Crystal, Symmetry, System, experiment, Method, Theoretical band gap [eV]
Se2Te, C2, -, -, DFT (LDA), 0.48
Pd6Ag2B, Fm-3m, -, -, DFT (r2SCAN), 0.00
TiTaCu5Pt, Pmm2, "-3.6% biaxial strain in the (001) plane, other dimensions held", -, hybrid DFT (HSE06), 0.00
Ti3Si4C7, R3m, "+2.4% biaxial strain in the (0001) plane, other dimensions held", -, hybrid DFT (HSE06), 1.57
Ti2SnSe6, P-31m, at 0.5 GPa, -, HLE17, 0.00
scheelite LuVO4, -, -, "LuVO4 (I41/amd): optical gap 3.76 eV (at an unstated temperature, by optical absorption, on a single crystal)", DFT (LDA), 2.44
ZrRh3B, Pm-3m, -, -, hybrid DFT (HSE06), 0.00
InAlPSb, P3m1, on the lattice of InGaPSb, -, GW (G0W0 from HSE06), 1.00
SnPb5Se3TeS2, Cm, -, -, DFT (r2SCAN), 0.42
CsRbK2Sr4Bi4, I4mm, -, -, DD-PBE0, 1.18
ordered Na0.8K0.2I, R-3m, on the lattice of Na4AgI5, -, GW (G0W0 from r2SCAN), 6.10
orthorhombic YNiO3, -, -, -, hybrid DFT (HSE06), 0.00
V2Os, P-3m1, -, -, hybrid DFT (HSE06), 0.00
MgLaPd4In2, R-3m, -, -, hybrid DFT (HSE06), 0.00
SrAlO3, Pm-3m, -, -, hybrid DFT (HSE06), 0.00
BaTa2Se2S4, Cm, at 2 GPa, -, rSCAN, 1.21